DFT results

SnGe3Se4 [Pm], -1.5% uniaxial strain along [010] by rev-vdW-DF2 → lattice constant a 4.480 Å, lattice constant b 3.904 Å, lattice constant c 11.19 Å, density 5.536 g/cm³, mean distance to the nearest neighbour 2.614 Å, shortest distance from Ge to its first shell of neighbours 2.569 Å
Ag3Co3Sn2 [R3m], spins ferromagnetic by GGA-PBE → volume 15.9 Å³ per atom
MnFePtPd [#99] by MACE-MPA-0 (machine-learned potential) (remark: not the ground state; without LO-TO splitting) → top optical phonon 224 cm⁻¹
Cs2ClBr [#123] by GGA-PBEsol → volume 36.0 Å³ per atom
anatase TiO2 [#141], biaxial ε_∥ = -2%, (001) plane by GGA-PBE → energy relative to the unstrained cell 7.237 meV/atom, mean in-plane stress, positive in tension -4.852 GPa
CsGa7 [R-3m], -3% uniaxial strain along [1-100] by PET-OMAD-S (machine-learned potential) → energy relative to the unstrained cell 4.117 meV/atom, uniaxial stress, positive in tension -1.931 GPa
LiAlNi4Se8 [#216] by r²SCAN → density of states within about 0.4 eV of the Fermi level 0.635 states/eV per atom
AgBiSe2 [#123] by r²SCAN+rVV10 → theoretical band gap 0.00 eV [measured: AgBiSe2 (P-3m1): band gap = 0.6 eV (at an unstated temperature)]